DFT results

Compound  Space group  System  Functional  Remark  Result  measured
Al5AsN3P  R3m, #160  -  DFT (r2SCAN)  -  lattice parameter a 3.384 Å; c lattice constant 43.00 Å; calculated density 3.304 g/cm³; average nearest-neighbor distance ⟨dNN⟩ 2.022 Å; minimum first-shell coordination distance d_min of P 2.230 Å; maximum distance from P to its first-shell neighbors 2.305 Å  -
CdHgSeTe  P4/nmm  -  DFT (r2SCAN)  -  lattice parameter a 4.126 Å; c lattice constant 12.37 Å; calculated density 8.193 g/cm³; average nearest-neighbor distance ⟨dNN⟩ 2.833 Å  -
CaAuBi  P63mc  -  DFT (r2SCAN)  -  lattice parameter a 4.809 Å; c lattice constant 7.868 Å; calculated density 9.401 g/cm³; average nearest-neighbor distance ⟨dNN⟩ 2.961 Å; minimum first-shell coordination distance d_min of Au 2.894 Å; maximum distance from Au to its first-shell neighbors 3.117 Å  -
Sn3O4  P21/c  -  rVV10  -  lattice parameter a 8.302 Å; cell parameter along the b axis 4.963 Å; c lattice constant 5.874 Å; calculated density 5.788 g/cm³; average nearest-neighbor distance ⟨dNN⟩ 2.109 Å; angle β between the conventional lattice vectors a and c 95.04 deg  -
MAX-phase AlNTi2  -  -  DFT (r2SCAN)  -  lattice parameter a 2.981 Å; c lattice constant 13.61 Å; calculated density 4.335 g/cm³; average nearest-neighbor distance ⟨dNN⟩ 2.266 Å; minimum first-shell coordination distance d_min of Al 2.819 Å; maximum distance from Al to its first-shell neighbors 2.981 Å  a = 2.991, c = 13.619 Å (H phase), density = 4.31 g/cm³ (H phase, 298 K, from X-ray lattice parameters)
Ta2NbW5  Cmmm  -  DFT (r2SCAN)  -  lattice parameter a 6.414 Å; cell parameter along the b axis 12.85 Å; c lattice constant 6.418 Å; calculated density 17.25 g/cm³; average nearest-neighbor distance ⟨dNN⟩ 2.773 Å  -
CoFe14Mn  Cmmm, #65  +1% strain applied along the [100] axis  DFT (PBEsol)  -  lattice parameter a 5.631 Å; cell parameter along the b axis 7.861 Å; c lattice constant 7.853 Å; calculated density 8.557 g/cm³; average nearest-neighbor distance ⟨dNN⟩ 2.412 Å; minimum first-shell coordination distance d_min of Mn 2.406 Å  -
Ti7W5  Cmmm  +3% biaxial strain in the (001) plane  DFT (r2SCAN)  -  lattice parameter a 6.630 Å; cell parameter along the b axis 19.71 Å; c lattice constant 3.108 Å; calculated density 10.26 g/cm³; average nearest-neighbor distance ⟨dNN⟩ 2.740 Å; minimum first-shell coordination distance d_min of Ti 2.697 Å  -
H2KO6RbS2  P1, #1  -3% strain applied along the [001] axis  hybrid DFT (HSE06)  -  lattice parameter a 5.043 Å; cell parameter along the b axis 5.873 Å; c lattice constant 6.507 Å; calculated density 2.681 g/cm³; average nearest-neighbor distance ⟨dNN⟩ 1.543 Å; minimum first-shell coordination distance d_min of S 1.479 Å  -
C3Cr2V2  C2/m, #12  -  DFT (r2SCAN)  -  lattice parameter a 9.636 Å; cell parameter along the b axis 2.896 Å; c lattice constant 5.026 Å; calculated density 5.902 g/cm³; average nearest-neighbor distance ⟨dNN⟩ 1.966 Å; angle β between the conventional lattice vectors a and c 104.0 deg  -
Co2Cu3Ni3  Pm, #6  -  DFT (PBEsol)  -  lattice parameter a 4.975 Å; cell parameter along the b axis 3.474 Å; c lattice constant 5.504 Å; calculated density 9.384 g/cm³; average nearest-neighbor distance ⟨dNN⟩ 2.439 Å; angle β between the conventional lattice vectors a and c 115.7 deg  -
YLuAu6  Pmm2  -  DFT (r2SCAN)  -  lattice parameter a 4.984 Å; cell parameter along the b axis 6.132 Å; c lattice constant 5.086 Å; calculated density 15.44 g/cm³; average nearest-neighbor distance ⟨dNN⟩ 2.937 Å; minimum first-shell coordination distance d_min of Y 2.982 Å  -
Al6Cu3Fe6Mn  C2, #5  (010)-plane biaxial strain: +1%  DFT (PBEsol)  -  lattice parameter a 4.976 Å; cell parameter along the b axis 16.14 Å; c lattice constant 4.976 Å; calculated density 6.571 g/cm³; average nearest-neighbor distance ⟨dNN⟩ 2.419 Å; minimum first-shell coordination distance d_min of Cu 2.447 Å  -
HfO4Sn  P-4m2, #115  under an applied pressure of 6 GPa  DFT (r2SCAN)  -  lattice parameter a 3.534 Å; c lattice constant 5.239 Å; calculated density 9.166 g/cm³; average nearest-neighbor distance ⟨dNN⟩ 2.025 Å; minimum first-shell coordination distance d_min of Sn 2.030 Å; maximum distance from Sn to its first-shell neighbors 2.030 Å  -
Co4Ir2MoW  Amm2, #38  (001)-plane biaxial strain: -1%  DFT (PBEsol)  -  lattice parameter a 4.100 Å; cell parameter along the b axis 5.210 Å; c lattice constant 9.132 Å; calculated density 15.32 g/cm³; average nearest-neighbor distance ⟨dNN⟩ 2.529 Å; minimum first-shell coordination distance d_min of Ir 2.540 Å  -
AgCl6RbSi  P312, #149  under an applied pressure of 1 GPa  hybrid DFT (HSE06)  -  lattice parameter a 6.658 Å; c lattice constant 6.615 Å; calculated density 2.838 g/cm³; average nearest-neighbor distance ⟨dNN⟩ 2.381 Å; minimum first-shell coordination distance d_min of Si 2.210 Å; maximum distance from Si to its first-shell neighbors 2.210 Å  -
Cu3O6Sc  Cmmm, #65  -0.5% strain applied along the [010] axis  DFT (r2SCAN)  -  lattice parameter a 6.731 Å; cell parameter along the b axis 9.530 Å; c lattice constant 3.177 Å; calculated density 5.405 g/cm³; average nearest-neighbor distance ⟨dNN⟩ 1.893 Å; minimum first-shell coordination distance d_min of Cu 1.815 Å  -
Ba5Ni2O10V  I4/mmm, #139  -  PBE+U  -  lattice parameter a 5.484 Å; c lattice constant 19.25 Å  -
Ca3O14Sc3Sn2Ta  P321, #150  under an applied pressure of 6 GPa  hybrid DFT (HSE06)  -  lattice parameter a 8.225 Å; c lattice constant 5.245 Å; calculated density 4.849 g/cm³; average nearest-neighbor distance ⟨dNN⟩ 2.000 Å; minimum first-shell coordination distance d_min of O 1.915 Å; maximum distance from O to its first-shell neighbors 2.020 Å  -
TiO2  P63/mmc  -  DFT (r2SCAN)  -  lattice parameter a 5.915 Å; c lattice constant 9.643 Å; calculated density 1.815 g/cm³; average nearest-neighbor distance ⟨dNN⟩ 1.810 Å; shortest Ti–X distance (X any atom) 1.810 Å  TiO2 (rutile, P42/mnm): density = 4.1 g/cm³ (powder)
PSeU  P4/nmm, #129  +1.6% strain applied along the [001] axis  DFT (PBEsol)  -  lattice parameter a 3.809 Å; c lattice constant 8.222 Å; calculated density 9.687 g/cm³; average nearest-neighbor distance ⟨dNN⟩ 2.789 Å; minimum first-shell coordination distance d_min of U 2.837 Å; maximum distance from U to its first-shell neighbors 3.091 Å  unstrained PSeU (P4/nmm): a = 3.951, c = 8.185 Å (X-ray powder diffraction)
Hg3Se4Te2Zn3  Cm, #8  (100)-plane biaxial strain: +0.8%  hybrid DFT (HSE06)  -  lattice parameter a 15.79 Å; cell parameter along the b axis 4.338 Å; c lattice constant 10.35 Å; calculated density 6.670 g/cm³; average nearest-neighbor distance ⟨dNN⟩ 2.567 Å; minimum first-shell coordination distance d_min of Te 2.636 Å  -
C26H12Br4FeO2S12  C2/c, #15  -  r²SCAN+D3(BJ)  -  lattice parameter a 39.48 Å; cell parameter along the b axis 6.905 Å; c lattice constant 13.03 Å; calculated density 2.162 g/cm³; average nearest-neighbor distance ⟨dNN⟩ 1.402 Å; angle β between the conventional lattice vectors a and c 105.0 deg  a = 39.69, b = 7.01, c = 13.14 Å (296.1 K, X-ray diffraction, on the paper's own axes)
BiIn2LaO6  Pmn2_1, #31  -  DFT (r2SCAN)  -  lattice parameter a 8.206 Å; cell parameter along the b axis 6.012 Å; c lattice constant 5.654 Å; calculated density 8.019 g/cm³; average nearest-neighbor distance ⟨dNN⟩ 2.190 Å  -
MnFe2  Fmmm  +0.8% biaxial strain in the (001) plane  DFT (PBEsol)  -  lattice parameter a 2.782 Å; cell parameter along the b axis 3.945 Å; c lattice constant 11.83 Å; calculated density 8.523 g/cm³; average nearest-neighbor distance ⟨dNN⟩ 2.408 Å; minimum first-shell coordination distance d_min of Mn 2.408 Å  -
CoNb5W4  P4/mmm, #123  -  DFT (r2SCAN)  not the ground state; doubtful  lattice parameter a 3.210 Å; c lattice constant 15.86 Å; calculated density 12.80 g/cm³; average nearest-neighbor distance ⟨dNN⟩ 2.759 Å; minimum first-shell coordination distance d_min of W 2.761 Å; maximum distance from W to its first-shell neighbors 3.262 Å  -
Au3InMg4  R-3m, #166  -  DFT (r2SCAN)  -  lattice parameter a 4.700 Å; c lattice constant 23.16 Å; calculated density 9.026 g/cm³; average nearest-neighbor distance ⟨dNN⟩ 2.796 Å  -
V3Cr3Sb2  R32  at 20 GPa  DFT (r2SCAN)  -  lattice parameter a 6.632 Å; c lattice constant 8.136 Å; calculated density 8.879 g/cm³; average nearest-neighbor distance ⟨dNN⟩ 2.411 Å; minimum first-shell coordination distance d_min of Sb 2.604 Å; maximum distance from Sb to its first-shell neighbors 2.644 Å  -
Fe3PtNi4  C2/m  -  DFT (PBEsol)  -  lattice parameter a 8.008 Å; cell parameter along the b axis 3.555 Å; c lattice constant 7.157 Å; calculated density 10.88 g/cm³; average nearest-neighbor distance ⟨dNN⟩ 2.467 Å; angle β between the conventional lattice vectors a and c 116.5 deg  -
BaK2O4Pt  I-4m2, #119  (001)-plane biaxial strain: +2%  DFT (r2SCAN)  -  lattice parameter a 6.426 Å; c lattice constant 6.904 Å; calculated density 5.528 g/cm³; average nearest-neighbor distance ⟨dNN⟩ 2.256 Å; minimum first-shell coordination distance d_min of K 2.604 Å; maximum distance from K to its first-shell neighbors 2.873 Å  -
C2IKN2  C2/m, #12  +2% strain applied along the [010] axis  DFT (r2SCAN)  -  lattice parameter a 7.325 Å; cell parameter along the b axis 4.619 Å; c lattice constant 8.955 Å; calculated density 2.396 g/cm³; average nearest-neighbor distance ⟨dNN⟩ 1.632 Å; minimum first-shell coordination distance d_min of K 2.842 Å  -
Ti6O  P-31m  +2% uniaxial strain along [0001]  DFT (r2SCAN)  -  lattice parameter a 5.081 Å; c lattice constant 4.822 Å; calculated density 4.670 g/cm³; average nearest-neighbor distance ⟨dNN⟩ 2.097 Å; minimum first-shell coordination distance d_min of Ti 2.097 Å; maximum distance from Ti to its first-shell neighbors 2.097 Å  unstrained Ti6O (P-31m): a = 5.13, c = 4.74 Å (diffraction)